| formula | space group | case | measured | method | remark | result |
|---|---|---|---|---|---|---|
| monoclinic silver diphosphide | P2_1/c, No. 14 | -1% biaxial strain in the (001) plane | - | PBEsol+D3 | - | hole mass (harmonic mean over directions) 0.302 m_e |
| trigonal Ag3Bi2SbSe6 | P-3m1, No. 164 | - | - | PET-MAD-S 1.6 (machine-learned potential) | - | volume 25 Å³ per atom |
| rhombohedral Ge4SSnTe4 | R3m, No. 160 | - | - | DFT (LDA) | - | hole mass (harmonic mean over directions) 0.298 m_e |
| monoclinic Cu2PdSn | P2_1/m, No. 11 | -1% biaxial strain in the (001) plane | - | DFT-r2SCAN | - | calculated band gap 0.0 eV |
| cubic NiPt | Pm-3m, No. 221 | - | - | vdW-DF-cx | - | density of states within about 0.2 eV of the Fermi level 1.623 states/eV per atom |
| tetragonal lanthanum orthoniobate | P-4m2, No. 115 | - | LaNbO4 (C2/c): volume 13.95 Å³/atom (diffraction) | DFT-PBEsol | - | volume 12 Å³ per atom |
| orthorhombic CrMoO6 | Amm2, No. 38 | - | - | rev-vdW-DF2 | - | hole mass (harmonic mean over directions) 1.540 m_e |
| rhombohedral C5PbSi4 | R3m, No. 160 | - | - | PET-OMat-S (machine-learned potential) | - | lowest optical phonon at the zone centre (negative if imaginary) 73.14 cm⁻¹ |
| trigonal Mo3N4W | P3m1, No. 156 | +1.6% biaxial strain in the (0001) plane, other dimensions held | - | DFT (LDA) | - | mean distance to the nearest neighbour 2.152 Å; shortest distance from W to its first shell of neighbours 2.125 Å; longest distance from W to its first shell of neighbours 2.199 Å |
| orthorhombic AsCu3P | Cmme, No. 67 | - | - | PET-MAD-S 1.6 (machine-learned potential) | - | volume 16 Å³ per atom |
| tetragonal GeLaSn | I-4m2, No. 119 | - | - | DFT-PBE | - | density 6.582 g/cm³; mean distance to the nearest neighbour 2.884 Å; lattice constant a 4.332 Å; lattice constant c 17.76 Å; mean distance from the Sn site to its 3 nearest neighbours 2.821 Å |
| Sr4GeBr4 | P-43m | - | - | PET-OMat-S (machine-learned potential) | without LO-TO splitting | top optical phonon 149 cm⁻¹ |
| orthorhombic Al16Cr2Pt7Sm2 | Immm, No. 71 | - | - | DFT-PBE | - | volume 17 Å³ per atom |
| cubic strontium titanium trioxide | - | +1.6% biaxial strain in the (001) plane, other dimensions held | - | DFT-PBE | - | mean distance to the nearest neighbour 2.151 Å; shortest distance from O to its first shell of neighbours 1.971 Å; longest distance from O to its first shell of neighbours 2.002 Å |
| rhombohedral tristrontium tellurate | R-3, No. 148 | - | Sr3TeO6 (P-1): volume 14.36 Å³/atom (296 K, diffraction) | DFT-r2SCAN | - | volume 15 Å³ per atom |
| LiAgCl2 | R-3m | -3% uniaxial strain along [0001], other dimensions held | - | r2SCAN+rVV10 | - | hole mass (harmonic mean over directions) 0.999 m_e; energy relative to the unstrained cell 4.322 meV/atom; uniaxial stress, positive in tension -2.255 GPa |
| Pb2HfTiS6 | Pmm2 | at 2 GPa | - | DFT-PBE | - | lattice constant a 4.826 Å; lattice constant b 9.559 Å; lattice constant c 5.188 Å; density 5.781 g/cm³; mean distance to the nearest neighbour 2.445 Å; shortest distance from Ti to its first shell of neighbours 2.151 Å |
| tetragonal CoNiSiSn | P4mm, No. 99 | -0.5% biaxial strain in the (001) plane | - | DFT (LDA) | - | mean Fermi velocity 3.528 10⁵ m/s; energy relative to the unstrained cell 0.406 meV/atom; mean in-plane stress, positive in tension -0.681 GPa |
| zinc-blende InP | F-43m | - | a = 5.868 Å (zincblende, 77 K), density 4.81 g/cm³ (cubic, 300 K) | DFT-r2SCAN | - | lattice constant a 5.903 Å; density 4.708 g/cm³; mean distance to the nearest neighbour 2.556 Å |
| Ba2AlTaO6 | P4/mmm | - | - | r2SCAN+D3(BJ)-ATM | - | energy of formation -3.3 eV per atom |
| cubic CdPb3Te4 | Pm-3m, No. 221 | +1.6% biaxial strain in the (001) plane | - | DFT-PBEsol | - | volume 33 Å³ per atom |
| hexagonal C2NbSi | P6_3mc, No. 186 | at 10 GPa | - | DFT-PBEsol | - | density of states within about 0.2 eV of the Fermi level 0.409 states/eV per atom |
| NiFe | C2/c | - | Fe0.5Ni0.5 (alloy, Fm-3m): saturation moment per atom 1.69 μB (experimental value quoted from Swartzendruber et al.) | DFT-PBEsol | - | net moment 1.6 μB per atom |
| zirconium pentatelluride | - | two-dimensional (2D) nanosheet, +0.8% biaxial strain in its plane | - | DFT-PBEsol | doubtful | work function 4.4 eV |
| cubic AlAs2Ga | F-43m, No. 216 | - | - | DFT-PBE | doubtful: it includes the strain energy of another functional's geometry | energy relative to the R3m order -0.018 meV/atom |
| orthorhombic GeO6Pb2Zr | Amm2, No. 38 | -2.4% biaxial strain in the (100) plane | - | DFT-PBE | - | volume 14 Å³ per atom |
| cubic MnNi2Si | Fm-3m, No. 225 | - | - | DFT (LDA) | - | net moment 0.9 μB per atom |
| tetragonal Ge2N4SiTi | I-4, No. 82 | - | - | DFT-r2SCAN | - | density of states within about 0.2 eV of the Fermi level 0.117 states/eV per atom |
| beta-tridymite silicon(IV) oxide | - | -2.4% uniaxial strain along [11-20] | SiO2 (amorphous): electron mass 0.5 m_e (film, tunnelling effective mass, thermally grown thin oxide, Fowler-Nordheim tunnelling) | LAK | - | mean electron mass 0.61 electron masses |
| tetragonal Ba2S4Zr | I4/mmm, No. 139 | +1% biaxial strain in the (001) plane, other dimensions held | - | DFT-r2SCAN | - | calculated band gap 0.9 eV |
| monoclinic GeO8Si2Sn | C2, No. 5 | - | - | MACE-MPA-0 (machine-learned potential) | - | shear modulus (Hill average) 24.58 GPa; Young's modulus (Hill average) 50.38 GPa |
| cubic Mg3O4Zn | Pm-3m, No. 221 | - | - | DFT-PBEsol | - | volume 9 Å³ per atom |